Simulation summary

DFT (PBEsol) predicts that ScO (P63/mmc) has a bulk modulus of 193 GPa. derived from AMSET without the carriers' screening of phonons (r2SCAN's bands fitted to HSE06's, with spin-orbit coupling), and from the phonons' Boltzmann equation (r2SCAN) gives ZnAs (P21/c) (temperature: 300) a peak figure of merit with electrons at 300 K for the calculated lattice of 0.09. r2SCAN, intrinsic part, bands filled at 300 K predicts that orthorhombic InBi₂O₅ (Pnma) has a spin Hall conductivity in r2SCAN with the spin along its own flow of 6 ħ/e S/cm and a spin Hall conductivity in r2SCAN of 15 ħ/e S/cm. r2SCAN+D4 predicts that monoclinic Li₁₃I₁₇ (C2) has a theoretical band gap of 1.6 eV. r2SCAN meta-GGA predicts that cubic TcW₃ (Fm3̄m) has a net magnetic moment of 0.0 μB/atom. r2SCAN, harmonic predicts that thiospinel Ti₂CuS₄ (Fd3̄m) (element: Cu) has a lowest optical phonon at Γ (negative if imaginary) by r2SCAN of 117 cm⁻¹, a highest phonon at Γ without the LO shift by r2SCAN of 404 cm⁻¹, a lowest phonon among the waves that double the cell (negative if imaginary) by r2SCAN of 65 cm⁻¹, a most imaginary phonon (negative, or 0 if there is none) by r2SCAN of 0 cm⁻¹, a top of the phonon spectrum by r2SCAN of 412 cm⁻¹ and a mean phonon frequency by r2SCAN of 226 cm⁻¹. r2SCAN meta-GGA gives TlLaMo2O8 (I-4) a theoretical Kane energy of the transition across the least direct gap of 0.16 eV. r2SCAN+rVV10 gives RbLaIn4I8 (P1) a largest acousto-optic figure of merit for longitudinal sound of 419.51 10⁻¹⁵ s³/kg, a largest Brillouin figure n⁷p²/ρv of 3522 10⁻⁹ m² s/kg and a change of the mean refractive index with pressure of 102.63 10⁻³ per GPa. r2SCAN+rVV10 gives orthorhombic SnCs₂Sb₂ (Ibam) a density of 4.49 g/cm³, an energy above competing phases of -3 meV/atom and a cohesive energy of 2.65 eV/atom. r2SCAN meta-GGA gives Sr2Si5N8 (Pmn21) a density of 3.90 g/cm³, an energy above competing phases of -48 meV/atom and a cohesive energy of 5.74 eV/atom. r2SCAN, intrinsic part, bands filled at 300 K gives hexagonal Bi₃InPt₄ (P6̄m2) a spin Hall conductivity in r2SCAN of 72 ħ/e S/cm and a spin Hall conductivity in r2SCAN with the spin along its own flow of 163 ħ/e S/cm. r2SCAN meta-GGA predicts that Ta2O3Cl3 (Amm2) (gap: G0W0, wavelength: 428, thickness: 500) has a theoretical Kane energy of the transition across the least direct gap of 0.00 eV. r2SCAN+rVV10 predicts that orthorhombic Sn₃TeSe₂ (Pnma) has a density of 6.12 g/cm³ and an energy above competing phases of 17 meV/atom. r2SCAN meta-GGA gives double perovskite RuNiLa₂O₆ a lead of parallel spins over the best other order of -11 meV per magnetic atom. r2SCAN+rVV10 predicts that Tl2PdAs2Se5 (P-1) has a density of 6.43 g/cm³ and a cohesive energy of 3.14 eV/atom. r2SCAN meta-GGA gives orthorhombic TaTiB₂ (Pmc2₁) a shear modulus of 216 GPa and a Young's modulus of 506 GPa. r2SCAN with independent particles and HSE06's gap, at long wavelengths gives monoclinic AlAuMg₂O₄ (P2/m) a long-wave birefringence by independent particles of 0.297 and a long-wave refractive index by independent particles of 2.20. AMSET without the carriers' screening of phonons (r2SCAN's bands fitted to HSE06's, with spin-orbit coupling) predicts that trigonal Bi₂CaO₆ (P3̄1m) has a mobility of electrons at 900 K by AMSET of 10 cm²/(V s), a peak power factor with electrons at 900 K by AMSET of 2.4 μW/(cm K²), a Seebeck coefficient with 10¹⁹ electrons per cm³ at 900 K by AMSET of -308 μV/K, a peak figure of merit with electrons at 900 K for an assumed lattice of 0.18, a mobility of electrons at 900 K by AMSET along the second-best axis of 10 cm²/(V s) and a rate at which polar phonons scatter electrons in the pure crystal at 900 K of 411.5 per ps. HSE06+D3 gives monoclinic PbSbSeSF (C2/m) a net magnetic moment of 0.0 μB/atom. r2SCAN meta-GGA gives monoclinic CoGe a bulk modulus of 169 GPa. r2SCAN+U predicts that tetragonal TiMgTeO₆ (P4₂nm) (temperature: 300) has a lattice thermal conductivity in its best direction at 300 K by the Boltzmann equation in r2SCAN+U of 14.48 W/(m K), a mean lattice thermal conductivity with one isotope of each element at 300 K by the Boltzmann equation in r2SCAN+U of 14.64 W/(m K), a share of the heat-carrying phonons' scattering that is by four-phonon collisions at 300 K by the Boltzmann equation in r2SCAN+U of 2.7 %, a free path beyond which half of the heat is carried at 300 K by the Boltzmann equation in r2SCAN+U of 69.2 nm, a lattice thermal conductivity along a at 300 K by the Boltzmann equation in r2SCAN+U of 14.48 W/(m K) and a lattice thermal conductivity along b at 300 K by the Boltzmann equation in r2SCAN+U of 14.48 W/(m K). r2SCAN meta-GGA predicts that karrooite (Ti₂MgO₅) has a density of 3.67 g/cm³, an energy above competing phases of -2 meV/atom and a cohesive energy of 6.43 eV/atom. Experimentally, Ti2MgO5 (Cmcm) has a density of 3.58 g/cm³. r2SCAN meta-GGA gives cubic AlGaCuNi (F4̄3m) a volume of 12 Å³/atom. Meep, on r2SCAN with the gap of HSE06 predicts that tetragonal Si₃Se₅S (P4₂/m) (gap: HSE06, wavelength: 193, period: 100, width: 30, height: 150) has a wire-grid extinction ratio at 193 nm of 39.8 dB and a wire-grid transmittance at 193 nm of 26 %. HSE06 hybrid DFT gives trigonal VNbCrO₆ (P312) (wavelength: 193) a refractive index at 193 nm on HSE06's bands of 2.16 and a birefringence at 193 nm on HSE06's bands of 0.197. r2SCAN with independent particles and HSE06's gap gives hexagonal TiMgRb₃Br₉ (P6₃22) a Abbe number of 6.7, a spread of the onset of absorption between polarisations of 0.01 eV, an electronic permittivity by independent particles of 3.61, a limiting solar efficiency of a film 500 nm thick of 5.3 % and an absorption coefficient at 589 nm of 0.00 per μm. HSE06 hybrid DFT predicts that CuAlGe2As4 (I-4) has a theoretical band gap of 0.9 eV. r2SCAN+rVV10 gives CH2O2F2·HF (P-1) a density of 2.00 g/cm³, an energy above competing phases of 96 meV/atom and a cohesive energy of 4.05 eV/atom. DD-r2SCANH with spin-orbit coupling gives CsNbO3 (P21/c) an excess of the least direct gap over the band gap by DD-r2SCANH of 0.04 eV. r2SCAN meta-GGA predicts that cubic Ir₃HfH (Pm3̄m) has a bulk modulus under hydrostatic pressure of 296 GPa and a highest vibration at Γ, without the longitudinal shift of 208 cm⁻¹. r2SCAN meta-GGA predicts that YCo2B2 (Fddd) has a volume of 12 Å³/atom. Measurements on YCo2B2 (I4/mmm) find a volume of 11.84 Å³/atom (diffraction). Boltzmann equation in PET-MAD, on a structure that the potential relaxed and DFT didn't gives CdZnS2 (Pna21) (temperature: 300) a share of the lattice thermal conductivity that is tunnelling between modes at 300 K by the Boltzmann equation in a learned potential of 1.25 %, a share of the heat-carrying phonons' scattering that is by four-phonon collisions at 300 K by the Boltzmann equation in a learned potential of 19.7 %, a free path beyond which half of the heat is carried at 300 K by the Boltzmann equation in a learned potential of 154.7 nm, a lattice thermal conductivity along a at 300 K by the Boltzmann equation in a learned potential of 7.49 W/(m K), a lattice thermal conductivity along b at 300 K by the Boltzmann equation in a learned potential of 8.64 W/(m K) and a lattice thermal conductivity along c at 300 K by the Boltzmann equation in a learned potential of 9.24 W/(m K).